Simulation summary

In experiments on unstrained Co0.75Mn0.25 (alloy, Fm-3m), the saturation moment per atom is 0.5 μB (magnetisation). MnCo3 [Pm-3m, cubic] (in the unit cell of MnZn3) was studied in LDA, where its net moment equals 1.60 μB per atom.
Within PBE, FeCo2Sn3 [Cmmm, orthorhombic] (+1% strain along [100], no Poisson relaxation) is found to have a net moment of 0.27 μB per atom.
KTlCr2F6 [Fm-3m, cubic] (biaxially strained by +3% in the (001) plane) was studied in PBEsol, where its net moment equals 0.80 μB per atom.
Nb3VSe6 [P6_322, hexagonal] (+2.25% strain along [1-100], no Poisson relaxation) was studied in PBEsol, where its net moment equals 0.20 μB per atom.
Within r2SCAN, Cs2MnTe2 [Ibam, orthorhombic] (-1.5% axial strain in the [010] direction) is found to have a net moment of 1.00 μB per atom.
Within PBE, NaVO2 [C2/m, monoclinic] (in the unit cell of NaCrO2) is found to have a net moment of 0.00 μB per atom.
Within PBE, Li2MnCl4 [Fmmm, orthorhombic] is found to have a net moment of 0.00 μB per atom.
Within PBEsol, CoNiCu2 [P4mm, tetragonal] (-3.6% biaxial (001) strain at constant perpendicular cell length) is found to have a net moment of 0.46 μB per atom.
CoNiF4 [Cmmm, orthorhombic] (shear strain of +3.6% between the [001] and [010] directions) was studied in optB88-vdW, where its net moment equals 0.17 μB per atom.
Within PBE, RhCo3 [Cmmm, orthorhombic] (biaxially strained by +1.6% in the (010) plane) is found to have a net moment of 1.44 μB per atom.
Within LDA+U, Li3SbNi2O6 [C2/c, monoclinic] is found to have a net moment of 0.33 μB per atom.
InFe2GaO6 [P-3m1, trigonal] (spins antiparallel between neighbouring (0001) planes) was studied in PBEsol, where its net moment equals 0.00 μB per atom.
Within PBE+U, Eu2CrC2 [Pnma, orthorhombic] is found to have a net moment of 2.67 μB per atom.
Within r2SCAN, Na2Mn2PAs [P4mm, tetragonal] (spins antiparallel between neighbouring (110) planes) is found to have a net moment of 0.00 μB per atom.
Experimentally, MnPt3 (Pm-3m) has a net moment of 1.01 μB/atom (give or take 0.08, on a bulk sample). L12 MnPt3 (6 GPa) was studied in PBEsol, where its net moment equals 1.04 μB per atom.
Within LDA, MnFe2CoNi8 [P4/mmm, tetragonal] is found to have a net moment of 1.22 μB per atom.